First-principles data

PBEsol predicts that Li₃VS₃Te [R3m] (remark: doubtful) has a c of 9.700 Å.
r2SCAN gives Ruddlesden–Popper Sr₃V₂O₇ [I4/mmm] (ε_[100] = +2.4%, uniaxial) a c of 20.02 Å, a crystallographic density Dx of 5.242 g/cm³, a ⟨dNN⟩ of 2.088 Å, a shortest Sr–neighbor distance in the first coordination shell of 2.492 Å, a longest Sr bond length in the first coordination shell of 2.753 Å and a ⟨ε⊥⟩ of -0.628 %. Measurements on unstrained Sr3V2O7 (I4/mmm) find a = 3.839, c = 20.262 Å (single crystal, single-crystal diffraction).
r2SCAN gives Pd₂CuSn₄ [R3̄m] (biaxial ε∥ = +1%, (112̄0) plane) a c of 27.49 Å, a crystallographic density Dx of 8.507 g/cm³, a ⟨dNN⟩ of 2.684 Å, a shortest Cu–neighbor distance in the first coordination shell of 2.616 Å, a longest Cu bond length in the first coordination shell of 2.784 Å and a relative change in the (112̄0) interplanar spacing of -1.218 %.
r2SCAN+D3(BJ) predicts that C₇H₆N₄S [P1̄] (P = 0.5 GPa) (remark: doubtful: two programs disagree under rVV10) has a c of 11.68 Å.
PBEsol gives Mn₂HgS₂Te [I4̄m2] (remark: not the ground state; doubtful) a c of 17.76 Å.
r2SCAN gives β-molybdenum digermanide [I4/mmm] (biaxial ε∥ = +1.2%, (100) plane) a c of 8.290 Å, a crystallographic density Dx of 8.720 g/cm³, a ⟨dNN⟩ of 2.683 Å, a shortest Mo–neighbor distance in the first coordination shell of 2.707 Å, a longest Mo bond length in the first coordination shell of 2.809 Å and a relative change in the (100) interplanar spacing of -0.658 %. Experimentally, unstrained MoGe2 (β, I4/mmm) has a = 3.313, c = 8.195 Å (X-ray diffraction). Experimentally, unstrained MoGe2 (β, MoSi2 type, I4/mmm) has a density of 8.91 g/cm³ (calculated from X-ray cell).
r2SCAN predicts that ScFeCo [Imma] (remark: doubtful) has a c of 6.794 Å.
r2SCAN predicts that BeCdPb₂As₄ [I4̄] (ε_[110] = -2.4%, uniaxial) has a c of 12.22 Å, a crystallographic density Dx of 6.615 g/cm³, a ⟨dNN⟩ of 2.426 Å, a shortest Cd–neighbor distance in the first coordination shell of 2.625 Å, a longest Cd bond length in the first coordination shell of 2.628 Å and a ⟨ε⊥⟩ of 0.632 %.
HSE06 predicts that SiGe [P4̄m2] (biaxial ε∥ = +1.5%, (100) plane) has a c of 11.25 Å, a crystallographic density Dx of 3.829 g/cm³, a ⟨dNN⟩ of 2.406 Å, a shortest Ge–neighbor distance in the first coordination shell of 2.412 Å, a longest Ge bond length in the first coordination shell of 2.463 Å and a relative change in the (100) interplanar spacing of -0.587 %.
r2SCAN predicts that Zr₂Ni₁₂Si₇ [P3̄] (biaxial ε∥ = -2.4%, (112̄0) plane) has a c of 3.460 Å, a crystallographic density Dx of 7.183 g/cm³, a ⟨dNN⟩ of 2.296 Å, a shortest Ni–neighbor distance in the first coordination shell of 2.219 Å, a longest Ni bond length in the first coordination shell of 2.760 Å and a relative change in the (112̄0) interplanar spacing of 2.449 %.
r2SCAN+D3(BJ) predicts that sulphur (S) [P2₁/c] (remark: doubtful) has a c of 9.359 Å. Experimentally, it has a = 9.68, b = 7.641, c = 9.409 Å (163 K, X-ray structure analysis, on the paper's own axes).
r2SCAN predicts that ZnTa2O6 [P42/mnm] (+1.5% biaxial strain in the (100) plane) has a c of 9.347 Å, a crystallographic density Dx of 8.283 g/cm³, a ⟨dNN⟩ of 2.004 Å, a shortest O–neighbor distance in the first coordination shell of 1.987 Å, a longest O bond length in the first coordination shell of 2.155 Å and a relative change in the (100) interplanar spacing of -1.819 %.
PBEsol predicts that Li₂EuGeS₄ [I4̄2m] (biaxial ε∥ = +1.5%, (100) plane) has a c of 7.560 Å, a crystallographic density Dx of 3.805 g/cm³, a ⟨dNN⟩ of 2.376 Å, a shortest S–neighbor distance in the first coordination shell of 2.229 Å, a longest S bond length in the first coordination shell of 2.448 Å and a relative change in the (100) interplanar spacing of -0.901 %. Experimentally, unstrained Li2EuGeS4 (tetragonal, I-42m) has a = 6.545, c = 7.696 Å (173 K) and a density of 3.694 g/cm³ (173 K, calculated from X-ray cell).
PBEsol predicts that manganese mononitride (MnN) [I4/mmm] (biaxial ε∥ = -1%, (100) plane) has a c of 3.999 Å, a crystallographic density Dx of 6.827 g/cm³, a ⟨dNN⟩ of 1.999 Å, a shortest N–neighbor distance in the first coordination shell of 1.999 Å, a longest N bond length in the first coordination shell of 2.048 Å and a relative change in the (100) interplanar spacing of 0.642 %. Experimentally, unstrained MnN (I4/mmm) has a = 2.994, c = 4.175 Å (synchrotron powder X-ray diffraction).
PBEsol gives TiFe₂Al [P4/mmm] (biaxial ε∥ = -2.25%, (100) plane) a c of 5.590 Å, a crystallographic density Dx of 6.643 g/cm³, a ⟨dNN⟩ of 2.473 Å, a shortest Fe–neighbor distance in the first coordination shell of 2.470 Å, a longest Fe bond length in the first coordination shell of 2.480 Å and a relative change in the (100) interplanar spacing of 1.924 %.
r2SCAN predicts that TiAuAl [P63/mmc] (-1.5% biaxial strain in the (10-10) plane) has a c of 5.668 Å, a crystallographic density Dx of 9.447 g/cm³, a ⟨dNN⟩ of 2.636 Å, a shortest Al–neighbor distance in the first coordination shell of 2.537 Å, a longest Al bond length in the first coordination shell of 2.947 Å and a relative change in the (101̄0) interplanar spacing of 1.231 %. In experiments on unstrained TiAuAl (InNi2 type, P63/mmc), a = 4.407, c = 5.829 Å (annealed at 500 C, quenched, X-ray powder diffraction).